First-principles data

| Formula | Symmetry | Case | Theory | Remark | Maximum zone-center phonon frequency (no LO-TO splitting) [1/cm] | measured |
|---|---|---|---|---|---|---|
| Al8P5Sb3 | Pm, no. 6 | +2.25% biaxial strain in the (010) plane | DFT-PBEsol | without LO-TO splitting | 422 | - |
| LaCoP | I41md | on the lattice of LaRhP | DFT-r2SCAN | without LO-TO splitting | 294 | - |
| RbBrF2 | P63/mmc, no. 194 | - | PET-MAD-S 1.6 (machine-learned potential) | without LO-TO splitting | 495 | - |
| YFI2 | P63/mmc, no. 194 | +3% biaxial strain in the (11-20) plane | r2SCAN+D3(BJ) | without LO-TO splitting | 297 | - |
| Ba3In2O6 | I4/mmm, no. 139 | +3% shear strain between [110] and [001] | DFT-r2SCAN | without LO-TO splitting | 567 | - |
| zinc sulfide | P3m1, no. 156 | - | Stillinger-Weber (force field) | without LO-TO splitting | 474 | ZnS (F-43m): highest zone-centre phonon = 277 cm⁻¹ (Raman scattering at room temperature) |
| ZrOHI | R-3m | - | PET-OMAD-S+D3(BJ) (machine-learned potential) | without LO-TO splitting | 1286 | - |
| rocksalt zirconium nitride | - | +2.25% shear strain between [001] and [110] | DFT-r2SCAN | without LO-TO splitting | 490 | - |
| Pt5Mg | P4/mmm | - | EAM (force field) | without LO-TO splitting | 248 | - |
| AgCu2SbTe4 | I-42m, no. 121 | +0.75% biaxial strain in the (110) plane | DFT-PBEsol | without LO-TO splitting | 182 | - |
| Mn5As | Cmmm, no. 65 | - | DFT-r2SCAN | doubtful: it relaxed to a cell whose proportions differ from the given one's by over 8%; without LO-TO splitting | 237 | - |
| MgScTi | P4/nmm, no. 129 | - | DFT-PBEsol | without LO-TO splitting | 249 | - |
| NiAu | P4/nmm, no. 129 | at 2 GPa | DFT-PBEsol | without LO-TO splitting | 245 | - |
| HfTi2N2 | Immm, no. 71 | at 7.5 GPa | HISS | without LO-TO splitting | 675 | - |
| CTi2 | P-3m1, no. 164 | - | MACE-MPA-0 (machine-learned potential) | without LO-TO splitting | 522 | - |
| ZnCd2Al2Se6 | P1, no. 1 | - | DFT-PBEsol | without LO-TO splitting | 351 | - |
| FeIrRhGe | F-43m, no. 216 | - | DFT-PBEsol | without LO-TO splitting | 216 | - |
| SrAs2Sc2O7 | R32, no. 155 | - | DFT-r2SCAN | without LO-TO splitting | 846 | - |
| Pt3Al | Pm-3m | +0.8% biaxial strain in the (110) plane | DFT-PBEsol | without LO-TO splitting | 220 | - |
| Be4HgS5 | R3m, no. 160 | - | DFT-PBEsol | without LO-TO splitting | 649 | - |
| Nb5Cu | Cmmm | - | DFT-HSE06 | without LO-TO splitting | 243 | - |
| Mo4Se3 | R-3m, no. 166 | - | r2SCAN+rVV10 | without LO-TO splitting | 350 | - |
| Cr2Ta2C3 | C2/m, no. 12 | +1% biaxial strain in the (010) plane | DFT-PBEsol | without LO-TO splitting | 752 | - |
| Ca2N2S | C2/c, no. 15 | -0.8% uniaxial strain along [010] | DFT-PBEsol | without LO-TO splitting | 1578 | - |